r2SCAN predicts that FeGaMn6N2 in Fm-3m, #225 has a net magnetic moment of 0.00 μB/atom. HSE06 gives melilite CoGe2O7Sr2 a calculated least direct gap of 3.46 eV. the RPA on the spins' coupling (on r²SCAN+U's orbitals) predicts that FeMn2O6Ta in R3, #146 has a lead of parallel spins by the RPA of -59 meV per magnetic atom. HSE06 predicts that lacroixite (AlFNaO4P) has a calculated least direct gap of 7.75 eV. r2SCAN predicts that alpha-AlH4Li has a bulk modulus of 15 GPa. r²SCAN+rVV10 gives the Bi2Hg4Rb3(100) surface in C2/m, #12 a surface energy of 0.41 J/m2. r2SCAN gives C14 CaMg2 a volume of 28.1 Å³/atom. When it is measured, the volume is 28.62 Å³/atom (diffraction). r²SCAN+U predicts that spinel MnFe2O4 in Fd-3m has a formation energy of -1.83 eV/atom. When it is measured, the formation enthalpy is -292.8 kcal/mol, or -1.814 eV/atom (spinel, 298 K, galvanic cell EMF). r2SCAN predicts that Mn2VGe in Fm-3m has a formation energy of -0.25 eV/atom. r²SCAN+rVV10 gives O4Pb2Pt in Pbam, #55 a formation energy of -1.05 eV/atom. PBEsol+DMFT at 600 K with a fixed double counting, paramagnetic predicts that Mn4P2Y in P42/mnm, #136 has a paramagnet's gap by DMFT of 0.0 eV, a largest instantaneous local moment along one axis by DMFT of 2.82 μB and a paramagnet's largest lasting local moment along one axis by DMFT of 2.16 μB. r2SCAN predicts that CoFe in P4/mmm, #123 (non-spin-polarized) has a calculated band gap of 0.00 eV. Experiment gives CoFe (phase not stated) a band gap of 0 eV (metallic, no gap). the RPA on the bulk modulus (on r²SCAN's orbitals) gives CGaTa2 MAX phase in P63/mmc, #194 a bulk modulus by the RPA of 209 GPa. r2SCAN gives Ga2SiTe in I-42d, #122 a bulk modulus of 57 GPa. derived from diffusion Monte Carlo on cohesion (with LDA's fixed nodes) and from the RPA on formation and cohesion (on r²SCAN's orbitals) predicts that BeCaHP in P3m1, #156 has a shortfall of the RPA's cohesive energy of 0.10 eV per atom. PBEsol predicts that CaMoO3 in Pnma has a shear modulus of 76 GPa and a Young's modulus of 200 GPa. r2SCAN gives the B2RuV2(221) surface in P4/mbm, #127 a surface energy of 3.18 J/m2. r²SCAN+rVV10 predicts that K2Ge(OH)6 in R-3 has a volume of 9.4 Å³/atom. r2SCAN gives Co2Ga3Y in P6/mmm, #191 a bulk modulus of 120 GPa. r2SCAN predicts that Sr3AsP2 in P-62m has a formation energy of -1.25 eV/atom. r²SCANh predicts that pyrochlore La2O7Zr2 has a calculated band gap of 5.45 eV. r2SCAN predicts that ZrTa3N6 in P21/m has a density of 11.63 g/cm³, an energy above competing phases of 47 meV/atom, a cohesive energy of 7.19 eV/atom and a states at Fermi level of 0.13 per eV per atom. r2SCAN predicts that Al3FeSc4 in P4/mmm, #123 has a formation energy of -0.36 eV/atom. derived from diffusion Monte Carlo on cohesion (with LDA's fixed nodes) and from the RPA on formation and cohesion (on r²SCAN's orbitals) gives Mg3SeTe2 in Cc, #9 a shortfall of the RPA's cohesive energy of 0.20 eV per atom. r²SCAN+rVV10 gives Hg2Cd2ZnSe5 in I-4m2 a bulk modulus of 55 GPa. DD-r²SCANH with spin-orbit coupling predicts that BaO6V2 in C222, #21 has an excess of the least direct gap over the band gap by DD-r2SCANH of 0.06 eV. the Wannier-Mott model (on r²SCAN's masses and permittivity) gives Al2Te6Zn3 in R3, #146 (remark: by the Wannier-Mott model) a calculated binding energy of the exciton that the optical gap counts of 0.05 eV. r²SCAN+rVV10 predicts that juangodoyite C2CuNa2O6 (remark: the magnetic order is undecided) has a net magnetic moment of 0.09 μB/atom. r2SCAN gives Ni2O5Sr3 in Cmcm, #63 (non-spin-polarized) a formation energy of -2.26 eV/atom. r²SCAN+DMFT at 600 K with a fixed double counting, paramagnetic gives CInTi2 in P63/mmc, #194 a paramagnet's gap by DMFT of 0.0 eV, a mass enhancement by DMFT of 1.13, an electronic heat capacity coefficient γ by DMFT, per formula unit of 3.0 mJ/(mol K²), an instantaneous local moment by DMFT of 1.539 μB and a lasting local moment by DMFT of 0.06 μB. As measured, CInTi2 (P63/mmc) has a band gap of 0 eV (a metal, no gap). r2SCAN predicts that NbTi2Zn in F-43m, #216 has a density of 6.31 g/cm³, an energy above competing phases of 180 meV/atom, a cohesive energy of 4.27 eV/atom and a states at Fermi level of 0.95 per eV per atom. r2SCAN gives N3W2 in P63/mmc, #194 a formation energy of -0.19 eV/atom.